Compound, Symmetry, Case, observed, Functional, Remark, Result
TaHf₃C₄, Cmmm, -, -, GGA-PBEsol, -, density of states within about 0.2 eV of the Fermi level 0.194 states/eV per atom; shear modulus (Hill average) 212.9 GPa; Young's modulus (Hill average) 507.3 GPa; Poisson's ratio (Hill average) 0.191; longitudinal speed of sound in a polycrystal 6.454 km/s; transverse speed of sound in a polycrystal 3.987 km/s
Na₂AsF₅, I4mm, -, -, GGA-PBEsol, without LO-TO splitting, top optical phonon 641 cm⁻¹
Pb₂Ru, I4/mcm, at 6 GPa, -, GGA-PBEsol, -, lowest optical phonon at the zone centre (negative if imaginary) 59.11 cm⁻¹
LuO₂, C2/m, -, -, PET-OMAD-S (machine-learned potential), -, volume 12.3 Å³ per atom
Ta2ZrAsP2, Amm2, -, -, r²SCAN+SOC, -, energy of formation -0.97 eV per atom
Ti₃N, P6₃22, -, -, WC, -, calculated band gap 0.00 eV
Al₃N₂Sb, P3m1, -, -, HSE06 hybrid DFT, -, calculated band gap 0.00 eV
B₄AlN₂As₃, R3m, -, -, GGA-PBEsol, without LO-TO splitting, top optical phonon 1039 cm⁻¹
GaIrGe, F4̄3m, on the lattice of CoGaGe, -, HSE06 hybrid DFT, -, lowest optical phonon at the zone centre (negative if imaginary) 242.2 cm⁻¹
SnCdMgSe₃, Cm, -, -, GGA-PBEsol, -, volume 23.1 Å³ per atom
Ru5Ge, P2/m, -, -, HISS, -, bulk modulus 307 GPa
Ti3Pt2Ga, P4/mmm, -, -, PET-OMat-S (machine-learned potential), -, lowest optical phonon at the zone centre (negative if imaginary) 63.48 cm⁻¹
scheelite-type MoSrO₄, I4₁/a, -, volume = 14.71 Å³/atom (diffraction), GGA-PBEsol, -, volume 14.4 Å³ per atom
cubic SrF₂, Fm3̄m, -, -, HSE06 hybrid DFT, -, calculated smallest direct gap 9.099 eV
BaMg3La2, P4/mmm, "-4.5% uniaxial strain along [110], other dimensions held", -, PET-OMAD-S (machine-learned potential), without LO-TO splitting, top optical phonon 219 cm⁻¹
MgAgCuIn, F-43m, -, -, HSE06 hybrid DFT, -, density of states within about 0.2 eV of the Fermi level 0.172 states/eV per atom; mean Fermi velocity 16.13 10⁵ m/s
Al₃CuCa₃Si₂, P6̄2m, -, -, SCAN, -, volume 19.7 Å³ per atom
LaPdGaSi, R3m, -, -, GGA-PBEsol, -, elastic constant C13 62.84 GPa; elastic constant C33 122.9 GPa; elastic constant C44 60.08 GPa; Drude plasma energy (mean over directions) 4.117 eV; Drude plasma energy (in the basal plane) 4.482 eV; Drude plasma energy (along c) 3.269 eV
V₂ZnO₆, Amm2, -, -, HSE06 hybrid DFT, -, energy of formation -2.17 eV per atom
WAlScO₆, P312, -, -, PET-OMAD-S+D3(BJ) (machine-learned potential), without LO-TO splitting, top optical phonon 818 cm⁻¹
half-Heusler TiIrAs, F-43m, -, -, MS0, -, energy of formation -0.93 eV per atom
MoNbSSe₃, P3m1, -, -, GGA-PBEsol, -, density of states within about 0.2 eV of the Fermi level 0.461 states/eV per atom
Ir₁₀ReMn, C2/m, -, -, r2SCAN meta-GGA, -, volume 14.1 Å³ per atom
Sc₄Ba₃O₉, R3̄, -, -, G0W0+BSE, -, binding energy of the lowest direct exciton 0.556 eV; refractive index at 589 nm with excitons 2.188